orthorhombic Pd3S [Cmcm] (ε_biax = -1% in the (010) plane) was studied in WC, where its density of states N(E) averaged over approximately EF ± 0.2 eV equals 0.371 states/eV per atom.

Within DFT-PBEsol, rhombohedral Nb3Mo2Cu2 [R3m] (remark: doubtful: the average over energy may be far from the value at the Fermi level itself, and can even change the other way) is found to have a density of states N(E) averaged over approximately EF ± 0.2 eV of 1.128 states/eV per atom.

Within r2SCAN-L, monoclinic La2Pd4Pt2Al [C2/m] (+3.6% [001] uniaxial strain) is found to have a density of states N(E) averaged over approximately EF ± 0.2 eV of 0.389 states/eV per atom.

Within HSE12, B11 TiAu [P4/nmm] is found to have a density of states N(E) averaged over approximately EF ± 0.2 eV of 0.343 states/eV per atom and a ⟨vF⟩ of 6.628 10⁵ m/s.

Within MS-PBEl, MoCo4Al5 [P4/mmm] (-3% biaxial strain in the (100) plane) (remark: doubtful: the average over energy may be far from the value at the Fermi level itself, and can even change the other way) is found to have a density of states N(E) averaged over approximately EF ± 0.2 eV of 0.553 states/eV per atom.

Within v2-sregTM, cubic MnGa4 [Im-3m] (sheared by +1.5% between the [110] and [001] axes) (remark: not the ground state) is found to have a density of states N(E) averaged over approximately EF ± 0.2 eV of 0.309 states/eV per atom, a degree of spin polarisation around EF of 56.70 % and a maximum local spin moment of 0.899 μB. In the lab, unstrained MnGa4 (cubic PtHg4 type, Im-3m) shows an ordered moment of 0.8 μB (for Mn, 1.5 K, neutron powder diffraction).

monoclinic SrLaSn4 [P2/m] was studied in BEEF-vdW (remark: doubtful: it relaxed to a cell whose proportions differ from the given one's by over 8%), where its density of states N(E) averaged over approximately EF ± 0.2 eV equals 0.563 states/eV per atom.

Within DFT-HSE06, Ba2Ni2Pd2Sb3 [I-4m2] (on the lattice of Ba2Pt2Pd2Sb3) is found to have a density of states N(E) averaged over approximately EF ± 0.2 eV of 0.422 states/eV per atom.

tetragonal ZrGaMg2 [I4/mmm] (keeping the ZrGaAl2 lattice) was studied in MS1, where its density of states N(E) averaged over approximately EF ± 0.2 eV equals 0.862 states/eV per atom and its ⟨vF⟩ equals 3.791 10⁵ m/s.

orthorhombic YCu3Al2 [Cmmm] was studied in BEEF-vdW, where its density of states N(E) averaged over approximately EF ± 0.2 eV equals 0.405 states/eV per atom.

hexagonal Cd2WNbN4 [P-6m2] was studied in DFT-r2SCAN, where its density of states N(E) averaged over approximately EF ± 0.2 eV equals 0.356 states/eV per atom.

Within BEEF-vdW, tetragonal Ta2Se [P4/nmm] (ε_biax = -3% in the (001) plane) is found to have a density of states N(E) averaged over approximately EF ± 0.2 eV of 0.766 states/eV per atom, an E_strain of 33.20 meV atom⁻¹ and a mean biaxial stress (tension positive) of -8.773 GPa.

B2 PdCu was studied in DFT-PBEsol (remark: doubtful: the average over energy may be far from the value at the Fermi level itself, and can even change the other way), where its density of states N(E) averaged over approximately EF ± 0.2 eV equals 1.032 states/eV per atom.

orthorhombic La4NiPdN4 [Cmmm] (ε_biax = +1.2% in the (001) plane) was studied in DFT-r2SCAN (remark: doubtful: the average over energy may be far from the value at the Fermi level itself, and can even change the other way), where its density of states N(E) averaged over approximately EF ± 0.2 eV equals 0.146 states/eV per atom.

Within DFT-HSE06, monoclinic AlCu5 [P2/m] is found to have a density of states N(E) averaged over approximately EF ± 0.2 eV of 0.204 states/eV per atom.

L10 FeNi (-1.2% [001] uniaxial strain) was studied in r2SCAN-L, where its density of states N(E) averaged over approximately EF ± 0.2 eV equals 0.604 states/eV per atom, its ⟨vF⟩ equals 4.781 10⁵ m/s, its degree of spin polarisation around EF equals -51.01 %, its maximum local spin moment equals 2.705 μB, its E_strain equals 0.692 meV atom⁻¹ and its σ (uniaxial, tension positive) equals -2.323 GPa. Experimentally, unstrained Fe0.5Ni0.5 (alloy, Fm-3m) has an ordered moment of 2.6 μB (for Fe, neutron diffraction and magnetometry).

hexagonal NbAg2 [P6/mmm] (sheared by +2.25% between the [0001] and [1-100] axes) was studied in DFT-HSE06, where its density of states N(E) averaged over approximately EF ± 0.2 eV equals 0.208 states/eV per atom, its ⟨vF⟩ equals 6.512 10⁵ m/s, its E_strain equals 1.122 meV atom⁻¹ and its shear stress τ equals 0.905 GPa.

SnV2S5Te [P3m1] (+1.5% biaxial strain in the (0001) plane) was studied in DFT-r2SCAN, where its density of states N(E) averaged over approximately EF ± 0.2 eV equals 0.183 states/eV per atom, its degree of spin polarisation around EF equals 72.69 % and its maximum local spin moment equals 1.316 μB.

cubic ScCoCuSn [F-43m] was studied in DFT (LDA), where its density of states N(E) averaged over approximately EF ± 0.2 eV equals 0.746 states/eV per atom and its ⟨vF⟩ equals 3.310 10⁵ m/s.

Within DFT (LDA), cubic NaWF6 [Fm-3m] (remark: doubtful: the average over energy may be far from the value at the Fermi level itself, and can even change the other way) is found to have a density of states N(E) averaged over approximately EF ± 0.2 eV of 1.803 states/eV per atom.

Within DFT-r2SCAN, tetragonal YRh2B2C [I4/mmm] is found to have a density of states N(E) averaged over approximately EF ± 0.2 eV of 0.321 states/eV per atom.

Ca2Sn4BiSb3 [Pm] (at 4 GPa) was studied in MGGAC (remark: doubtful), where its density of states N(E) averaged over approximately EF ± 0.2 eV equals 0.342 states/eV per atom.

Within MS1, rhombohedral TaW6Al [R-3m] is found to have a density of states N(E) averaged over approximately EF ± 0.2 eV of 0.595 states/eV per atom.

Within DFT (LDA), hexagonal CaCuAs [P63/mmc] is found to have a density of states N(E) averaged over approximately EF ± 0.2 eV of 0.110 states/eV per atom.